{"formula": "Ba2PtSn", "sg": "P21/m", "xc": "r²SCAN", "PDOS(EF) of barium 5d orbitals per eV per atom of Ba": 0.12, "PDOS(EF) of platinum 5d orbitals per eV per atom of Pt": 0.017, "PDOS(EF) of tin 5s orbitals per eV per atom of Sn": 0.009, "PDOS(EF) of tin 5p orbitals per eV per atom of Sn": 0.058}
{"formula": "Sc8Te4Se3S", "sg": "R-3m", "xc": "r²SCAN", "spectral extent of optical hyperbolicity [eV]": 0.05, "average interband contribution to Im(ε) in the 800–2500 nm range": 22}
{"formula": "Na2NiMnO4", "sg": "P2/m", "xc": "r²SCAN+U", "occupation n_3d per Ni atom": 8.2, "Ni 3d-band center vs. VBM (occupied states) [eV]": -2.95, "occupation n_3d per Mn atom": 4.8, "Mn 3d-band center vs. VBM (occupied states) [eV]": -4.90, "occupation n_2p per O atom": 5.1, "O 2p-band center vs. VBM (occupied states) [eV]": -3.59}
{"formula": "Cu3Ni(OH)6Br2", "sg": "R-3m", "xc": "r²SCAN+U", "hole effective mass in the ab plane [m_0]": 4.7, "m*h,∥c [m_0]": 5.2}
{"formula": "RbYVCl6", "sg": "P-31c", "xc": "HSE", "calculated direct band gap [eV]": 4.32}
{"formula": "Zr2SnP", "sg": "R3m", "xc": "r²SCAN", "mean atoms-in-molecules (AIM) basin volume for Zr [Å^3]": 15.9, "mean atoms-in-molecules (AIM) basin volume for Sn [Å^3]": 30.7, "mean atoms-in-molecules (AIM) basin volume for P [Å^3]": 22.5}
{"formula": "MgPdGa3", "sg": "P21/c", "xc": "r²SCAN", "cell volume per atom [Å³ per atom]": 17}
{"formula": "Ta5WAs2", "sg": "Immm", "xc": "r²SCAN", "cell volume per atom [Å³ per atom]": 18}
{"formula": "La2Pt2Sb", "sg": "P4/mbm", "xc": "r²SCAN", "N(EF) including spin-orbit coupling [per eV per atom]": 0.65}
{"formula": "Ba8CuIn2", "sg": "C2/m", "xc": "r²SCAN", "cell volume per atom [Å³ per atom]": 45}
{"formula": "CaCO3", "sg": "Ama2", "xc": "r²SCAN", "cell volume per atom [Å³ per atom]": 12, "experiment": "volume 12.22 Å³/atom (diffraction)"}
{"formula": "CsCa(NO2)3", "sg": "R3", "xc": "r²SCAN", "mean atoms-in-molecules (AIM) basin volume for Cs [Å^3]": 34.1, "mean atoms-in-molecules (AIM) basin volume for Ca [Å^3]": 12.1, "mean atoms-in-molecules (AIM) basin volume for N [Å^3]": 10.4, "mean atoms-in-molecules (AIM) basin volume for O [Å^3]": 15.3}
{"formula": "CrRh4CuAl2", "sg": "P4/mmm", "xc": "r²SCAN with spin–orbit coupling", "magnetocrystalline anisotropy constant [MJ/m³]": 0.58, "magnetic anisotropy ΔE [meV per magnetic atom]": 0.38}
{"formula": "ScPt", "sg": "Pnma", "xc": "r²SCAN", "L* value": 76, "a* value": -4, "CIE 1976 b* coordinate": 2, "CIELAB chroma C*": 4}
{"formula": "La2RuAu", "sg": "P4/mmm", "xc": "r²SCAN", "resistivity–mean free path product along the worst axis [×10⁻¹⁶ Ω m²]": 15.7}
{"formula": "CsNaRe2O8", "sg": "P-3m1", "xc": "r²SCAN shifted to the HSE06 gap", "direct optical absorption onset E_onset at 1 μm⁻¹ [eV]": 6.11, "calculated optical absorption onset relative to Eg [eV]": 0.08, "direct optical absorption onset E_onset at 10 μm⁻¹ [eV]": 6.16, "589 nm absorption coefficient due to k-conserving transitions [per μm]": 0.00, "theoretical maximum power conversion efficiency of a 0.5 μm thick solar cell from direct absorption [%]": 0.0}